Calculated properties

Ge1 Te1, neutral Te monovacancy in a sheet, 36-atom simulation cell by DFT-PBEsol => electron affinity χ 3.86 eV
costibite CoSbS in Pmn21, (010) surface, 9.6 Å film by DFT-PBEsol (remark: doubtful) => density of states within about 0.2 eV of the Fermi energy 0.317 states/eV per atom
Mn1 Sb1 in No. 194, (11-20) face, 8.0 Å slab by DFT-r2SCAN => density of states within about 0.2 eV of the Fermi energy 0.423 states/eV per atom, spin polarisation of the electronic states near the Fermi level 2.39 %, maximum local spin moment 3.804 μ_B
Au1 Mg3 in No. 194 by DFT-PBE => atomic volume 19.4 Å3/atom [observed: volume = 19.72 Å³/atom (diffraction)]
MgCd4SSe4 in Imm2, As substituting for Se (site 2 of 4), 12.5% As by DFT-PBEsol => cell length a 4.190 Å, lattice constant b 4.194 Å, c 30.68 Å, average bond length at the dopant site (4 nearest neighbors) 2.595 Å, lattice volume change on a per-atom basis -0.263 %
GaAl5As6 in Pmm2, Se substituting for As (site 3 of 4), 8.33% Se by PBE+D3(BJ) => computed largest energy gap near the Fermi level 1.054 eV, computed E_LUMO − E_HOMO 0.000 eV
Ge1 Si3 Ti2 in No. 5, (100) face, 6.4 Å slab by DFT-r2SCAN => WF 4.27 eV
C5 Hf7 Ta1 in No. 8 by MACE-MPA-0 (machine-learned potential) => Hill-averaged shear modulus G_H 98.98 GPa, Hill-averaged Young's modulus 253.2 GPa, largest normal-mode wavenumber at the simulation cell's Brillouin-zone center 587.2 cm⁻¹, ΔE_mix vs. R-3m Hf8C5 and R-3m Ta8C5 -1.818 meV atom⁻¹
Mo1 N2 W1 in No. 194, (11-20) face, 7.0 Å slab by DFT (LDA) => computed energy band gap 0.00 eV
HfTiCu2Ge2 in I4mm, (100) surface, 7.4 Å film by RPBE => density of states within about 0.2 eV of the Fermi energy 0.608 states/eV per atom
Co1 Cu1 in No. 12 by PET-OMat-S (machine-learned potential) => lowest optical-branch frequency at the BZ center (negative for an imaginary mode) 111.8 cm⁻¹
stannite Cu2CdGeSe4, (100) face, 5.7 Å slab by DFT-PBE => ionization potential 5.05 eV
AlSb in F-43m, (110) surface, 8.7 Å film by HSE06@PBE => electron affinity χ 3.90 eV [observed: electron affinity = 3.6 eV (single crystal, (110) face, 300 K)]
rutile TiO2 in P42/mnm, N substituting for O, under -1.2% of biaxial strain in the (001) plane, 1 in 16 by DFT-PBEsol => cell spin magnetic moment 1 μ_B
Pb2HfRuO6 in P4/mmm by DFT-PBE => spin polarisation of the electronic states near the Fermi level -45.36 %
Ag2 Li1 in No. 10, (001) face, 13.5 Å slab by DFT-r2SCAN => WF 3.32 eV
Ba1 Br1 I1, neutral I monovacancy in a sheet, 36-atom simulation cell by DFT-PBEsol => z_max − z_min of the atomic positions 3.659 Å, avg. 1NN radial relaxation around the defect (+ outward, − inward) 0.087 Å, largest displacement of a host atom 0.346 Å
Hf3InN4 in Pm-3m, neutral In vacancy, 32-atom cell, from the pure elements by PET-MAD-S 1.6 (machine-learned potential) => formation energy -2.96 eV
As1 P1 Ta2 in No. 44 by DFT-PBE => formation energy -0.74 eV per atom
Pb1 Sn3 Te4 in No. 221, P replacing Te (next to 6 Sn), substituted fraction x = 1/16 by PET-OMAD-S (machine-learned potential) => substitution energy E_sub 1.00 eV
O5 Pt3 S1 Zn1 in No. 6 by DFT-PBE => formation energy -0.61 eV per atom
Hf1 Te2 in No. 164, isolated sheet, 2-layer by optB88-vdW => density of states within about 0.2 eV of the Fermi energy 0.266 states/eV per atom
S1 Se1 Sn2 in No. 38, isolated sheet, 1-layer by DFT (LDA) => computed energy band gap 0.91 eV
Ti2IrPdSi4 in Pm, neutral Ir vacancy, 32-atom cell by DFT-PBEsol => avg. 1NN radial relaxation around the defect (+ outward, − inward) -0.166 Å, largest displacement of a host atom 0.913 Å
LaTiO3 in R-3c by DFT-PBEsol => density of states within about 0.4 eV of the Fermi energy 0.440 states/eV per atom
CaZnCd2O4 in P-42m by MACE-MPA-0 (machine-learned potential) => S-wave velocity of the polycrystalline material 2.005 km s⁻¹, θ_D from elastic constants 268.2 K
Al2 Cu1 Mn1 in No. 123, Co replacing Cu, substituted fraction x = 1/8 by DFT-PBEsol => cell length a 2.793 Å, c 6.475 Å, average bond length at the dopant site (12 nearest neighbors) 2.605 Å, lattice volume change on a per-atom basis -0.875 %
6R-TaS2 in No. 160, isolated sheet, 3-layer by PBE+D3(BJ) => density of states within about 0.2 eV of the Fermi energy 0.611 states/eV per atom
Ge4 Nb1 Ti1 in No. 38 by PET-OMat-S (machine-learned potential) => formation energy -0.31 eV per atom
BeF2 in P6222, (10-11) surface, 6.6 Å film by DFT-HSE06 => ionization potential 11.05 eV
La1 O8 P2 Y1 in No. 119 by DFT-PBE => atomic volume 13.3 Å3/atom
CdZn3O4 in Amm2 by RPBE+D3 (remark: doubtful: it includes the strain energy of another functional's geometry) => formation energy -1.20 eV per atom